Computed values

formula; space group; system; measured; theory; remark; result
Ca6Sn2O; P-3m1; -; -; MACE-MPA-0 (machine-learned potential); -; formation energy -1.1 eV/atom
FeBi2F8; C2/m; (0 0 1)-oriented surface, film thickness 8.8 Å; -; HSE06 hybrid DFT; -; "mean distance to the nearest neighbour 2.096 Å; distance between the film's outermost nuclei 7.274 Å; shortest distance between two atoms 2.017 Å"
SrYAgSe3; P21/m; neutral Ag-on-Sr antisite, 24-atom cell, from the pure elements; -; HSE06 hybrid DFT; doubtful: it includes the strain energy of another functional's geometry; formation energy 5.2 eV
Ru2O5; C2/c; oxygen-site sulfur (site 2 of 3), 1/20 substitution; -; r2SCAN+D3(BJ); -; density of states within about 0.4 eV of the Fermi level 0.609 states/eV per atom
ScHf5N5; P-1; As substituting for N (site 1 of 3), 1 in 15; -; HSE06 hybrid DFT; -; density of states within about 0.4 eV of the Fermi level 0.261 states/eV per atom
hexagonal GaTe; P63/mmc; Fe substituting for Te, 1 in 16; -; DFT-LDA; doubtful: the moment doesn't fit the electron count, so bands are partly filled on this k-mesh; "net spin moment of the cell 2.494 μB; largest spin moment on one atom 2.829 μB"
Li2ZrO3; Cmmm; -; Li2ZrO3 (C2/c): smallest direct gap = 5.5 eV (powder, UV-vis diffuse reflectance); HSE06 hybrid DFT; -; calculated smallest direct gap 5.841 eV
Ru2Co3NiAl6; Pmmm; -; -; HSEsol; -; density of states within about 0.4 eV of the Fermi level 0.205 states/eV per atom
NiGaF6; R-3; Zn substituting for Ga, 1 in 4; -; r2SCAN meta-GGA; doubtful; substitution energy 2.9 eV
zircon-type yttrium chromate(V); -; (1 1 0)-oriented surface, film thickness 10.0 Å; -; GAM; -; magnetic moment 0.2 μB/atom
VTe4; P4/nbm; ultrathin sheet, 1L; -; DFT-LDA; -; magnetic moment 0.2 μB/atom
Co2Ni7; P-31m; (11-20) surface, 6.4 Å film; -; r2SCAN meta-GGA; -; "density of states within about 0.2 eV of the Fermi level 0.953 states/eV per atom; spin polarisation near the Fermi level -71.76 %; largest spin moment on one atom 2.056 μB"
Hf2VCN2; P3m1; (11-20)-oriented surface, film thickness 9.4 Å; -; DFT (PBEsol); -; surface energy 3.0 J/m2
RbGdO2; R-3m; (11-20)-oriented surface, film thickness 5.3 Å; -; DFT (PBEsol); -; largest spin moment on one atom 6.847 μB
ScIn3GaN5; Imm2; (1 0 0)-oriented surface, film thickness 3.4 Å; -; DFT (PBEsol); doubtful: the cells may differ in a second way, such as a distortion that only some of them made, so their differences needn't come from the stated change; ionization potential 4.8 eV
Ba4Pb2HfO8; I4/mmm; -; -; WC; doubtful: it includes the strain energy of another functional's geometry; formation energy -2.5 eV/atom
CaCu2Si; R-3m; (11-20)-oriented surface, film thickness 4.1 Å; -; PET-OMat-S (machine-learned potential); -; surface energy 1.1 J/m2
MgPdF4; Cmmm; -; -; DFT (PBEsol); -; volume 12 Å³/atom
AlBiS2; C2/m; Pb substituting for Al, 1 in 8; -; r2SCAN meta-GGA; doubtful; density of states within about 0.4 eV of the Fermi level 0.157 states/eV per atom
RaS2; C2/c; (010) surface, 7.2 Å film; -; HSE12s; -; ionization potential 4.0 eV
V3CoGaSe8; R3m; neutral gallium-on-selenium antisite (next to 1 Co, 1 Ga and 2 V), simulation box of 26 atoms; -; DFT (PBEsol); -; "mean outward shift of the defect site's first shell of neighbours 0.072 Å; largest shift of a host atom 0.224 Å"
dihafnium sulfide (Hf2S); P63/mmc; hafnium-site indium, 1/16 substitution; -; r2SCAN meta-GGA; -; density of states within about 0.4 eV of the Fermi level 0.356 states/eV per atom
Ca2LuSbO6; R-3; -; -; MACE-MPA-0 (machine-learned potential); -; bulk modulus 132 GPa
AgBC4N4; P-43m; Ir substituting for Ag, 1 in 4; -; M06-SX; -; "calculated widest gap near the Fermi level 4.309 eV; calculated gap between filled and empty levels 4.309 eV"